First-principles data

| formula | symmetry | case | method | result | lab value |
|---|---|---|---|---|---|
| Ba2SrI6 | I4/mmm | - | r2SCAN+rVV10 | static dielectric constant κ 8 | - |
| silver mercury arsenide Ag2HgAs2 | Cmcm | - | r2SCAN+rVV10 | net spin moment 0.0 μB per atom | - |
| Pd3Sb | Cmcm | no spin | r²SCAN | cell volume per atom 16 Å3/atom | - |
| platinum bromide PtBr2 | P21/c | - | HSE | calculated minimum vertical gap between the valence and conduction bands 2.24 eV | - |
| Zr4PdZn | Cmmm | - | GGA-PBE | cell volume per atom 20 Å3/atom | - |
| lutetium silver copper selenide Lu2AgCuSe4 | Pmn21 | - | r2SCAN+D4 | electron density-of-states effective mass 1.63 m_e; smallest splitting between the lowest and next conduction bands near the conduction band minimum 0.00 eV; m*_e along the lightest axis 0.29 m_e; electron effective mass in the heaviest direction 2.44 m_e; splitting between the lowest and next conduction bands at the conduction band minimum 0.26 eV; hole density-of-states effective mass 1.11 m_e | - |
| SnS2 | I41/amd | - | r2SCAN+rVV10 | calculated minimum vertical gap between the valence and conduction bands 1.42 eV | SnS2 (P-3m1): smallest direct gap 2.88 eV (optical measurement) |
| Zr2CN | R-3m | - | linear response in r2SCAN | dimensionless e-ph coupling constant 0.49 | - |